First-principles data

| formula | symmetry | system | theory | remark | result | lab value |
|---|---|---|---|---|---|---|
| Ga2AlSbAs2 | P3m1 | - | DFT (PBEsol) | - | lowest optical phonon at the zone centre (negative if imaginary) 44.92 cm⁻¹ | - |
| ordered Ge₀.₁Si₀.₉ | I-4m2 | [100] axis strained by +1.6%, remaining dimensions unchanged | DFT (PBE) | - | hole mass (harmonic mean over directions) 0.204 m_e | - |
| AgLiSe | P4/mmm | - | DFT (PBE) | - | energy of formation -0.45 eV per atom | - |
| Pb₃Pt₂S₄Se | Cm | - | r2SCAN meta-GGA | doubtful: it includes the strain energy of another functional's geometry | energy of formation -0.35 eV per atom | - |
| SnCO4 | R-3m | - | WC | doubtful: it includes the strain energy of another functional's geometry | energy of formation -0.90 eV per atom | - |
| ordered K₀.₅Na₀.₅Cl | P-3m1 | biaxially strained by +1.5% in the (0001) plane | DFT (PBE) | - | lowest optical phonon at the zone centre (negative if imaginary) 84.92 cm⁻¹; mean electronic relative permittivity 2.373 | - |
| rhombohedral barium titanate | - | biaxially strained by -1% in the (0001) plane | rigid-ion Morse (force field) | doubtful | volume 12.6 Å³ per atom | unstrained BaTiO3 (R3m): volume 12.84 Å³/atom (diffraction) |
| Hf₂ZrMoN₄ | P4mm | at 2 GPa | DFT (PBE) | - | density of states within about 0.2 eV of the Fermi level 0.474 states/eV per atom | - |
| RhNiCu | I4mm | - | DFT (PBE) | - | density 9.923 g/cm³; mean distance to the nearest neighbour 2.547 Å; lattice constant a 2.651 Å; lattice constant c 10.72 Å; mean distance from the Rh site to its 12 nearest neighbours 2.628 Å | - |
| thallium tetrafluoroaluminate | I4/mcm | biaxially strained by +1.5% in the (110) plane | DFT (PBEsol) | - | strain normal to the (110) plane -0.222 % | - |
| PdNiGeSi | Pm | +2.4% uniaxial strain along [100] | DFT (PBEsol) | - | density of states within about 0.2 eV of the Fermi level 0.299 states/eV per atom | - |
| Mg₄H₇F | Amm2 | uniaxially strained by -1% along [010] | DFT (PBEsol) | - | longest distance from H to its first shell of neighbours 1.966 Å; mean transverse strain 0.101 % | - |